Calculated properties

tetragonal La2 Ni1 Si1 Te6 (P4/mmm) by PBE → D(E) averaged from about 0.2 eV below to about 0.2 eV above EF 0.546 states/eV per atom
rhombohedral Al2 As1 Bi1 (R3m) by HSEsol → calculated lowest direct bandgap 0.261 eV
rhombohedral lutetium aluminum oxide LuAl3O6 (R3) by PBEsol → static relative permittivity 12.8
rhombohedral zirconium tantalum carbide ZrTaC2 (R-3m) by PBEsol → average volume per atom 11.7 Å3/atom
hexagonal manganese telluride (MnTe) (P6_3/mmc), under 2 GPa by LDA (remark: doubtful) → D(E) averaged from about 0.2 eV below to about 0.2 eV above EF 0.344 states/eV per atom
antiferroelectric orthorhombic lead hafnate by r2SCAN → calculated energy gap 3.17 eV; vs measured: band gap 3.4 eV (perovskite, optical measurement)
SnSiS4 (P2/m) by PBE0@PBE → calculated lowest direct bandgap 2.545 eV
FeF2 (P42/mnm) by HSE06 (remark: not the ground state) → magnetic moment 1.33 μ_B/atom; vs measured: FeF2 (amorphous): saturation moment per atom 1.3 μB (film, approximate; saturated at high field, below 21 K, magnetization)
trigonal selenium (Se) (P3_121), biaxially strained by -1.5% in the (0001) plane by r²SCAN+rVV10 → effective mass of electrons 0.18 mₑ
HfZrSiTa (Pm) by r2SCAN → ΔEf -0.26 eV per atom
rhombohedral Pb1 S1 Se1 Zn1 (R3m) by PET-OMAD-S (machine-learned potential) (remark: doubtful: the cell is unstable against strain in DFT) → modulus of rigidity (Hill average) 19.80 GPa, isotropic Young's modulus in the Voigt–Reuss–Hill (VRH) scheme 54.00 GPa, C11 86.06 GPa, C12 58.16 GPa, C13 51.21 GPa, C33 100.3 GPa
NbW2Si6 (C222) by revTPSS (remark: doubtful: it includes the strain energy of another functional's geometry) → ΔEf -0.52 eV per atom
hexagonal zirconium aluminum carbide Zr3Al3C5 (P6_3/mmc), biaxially strained by -2.4% in the (11-20) plane by PBEsol → unit-cell parameter a 3.287 Å, cell length c 26.81 Å, ρ_calc 5.392 g/cc, average nearest-neighbor distance 2.101 Å, minimum first-shell coordination distance d_min of C 1.913 Å, maximum first-shell C–neighbour separation r_max 2.351 Å; vs measured: unstrained Zr3Al3C5 (P63/mmc): a = 3.347, c = 27.642 Å (powder, X-ray diffraction), density 5.02 g/cm³ (ceramic)
monoclinic Ge1 Mo1 Si5 W2 (Cm), [001] axis strained uniaxially by -1.5% by SevenNet-0 (machine-learned potential) → strain energy 1.429 meV atom⁻¹, σ (uniaxial, tension positive) -2.196 GPa
trigonal C3 Ge1 Si3 Sn1 (P3m1), under 6 GPa by optB86b-vdW → D(E) averaged from about 0.2 eV below to about 0.2 eV above EF 0.229 states/eV per atom
monoclinic Ge1 Ni1 Pt3 Si3 (Pm), biaxially strained by -2.4% in the (010) plane by PBE → D(E) averaged from about 0.2 eV below to about 0.2 eV above EF 0.289 states/eV per atom, strain energy 12.69 meV atom⁻¹, half-trace of the in-plane stress tensor (compression negative) -5.933 GPa
beta-Fe2PO5 (I41/amd), -0.5% uniaxial strain along [110] by PET-OMat-S (machine-learned potential) → strain energy 0.168 meV atom⁻¹, σ (uniaxial, tension positive) -0.894 GPa
monoclinic S3 Se5 Sn4 (Cm) by r2SCAN → calculated lowest direct bandgap 0.721 eV
hexagonal Mo1 Se1 Te1 (P-6m2), biaxially strained by -1% in the (0001) plane by rev-vdW-DF2 (remark: without LO-TO splitting) → highest-frequency Γ mode without LO–TO splitting 334 1/cm
rhombohedral lead hafnium titanium oxide Pb2HfTiO6 (R3m) by LDA → effective mass of electrons 1.08 mₑ
cubic thallium indium scandium fluoride Tl2InScF6 (Fm-3m) by PBEsol → average volume per atom 18.5 Å3/atom
trigonal cobalt nickel silicide Co2NiSi6 (P-3m1), under 8 GPa by r2SCAN → average volume per atom 12.1 Å3/atom
PbHfNP, sheet by PBE → D(E) averaged from about 0.2 eV below to about 0.2 eV above EF 0.324 states/eV per atom
trigonal C2 Si1 Ta1 (P3m1) by PBEsol → average volume per atom 12.2 Å3/atom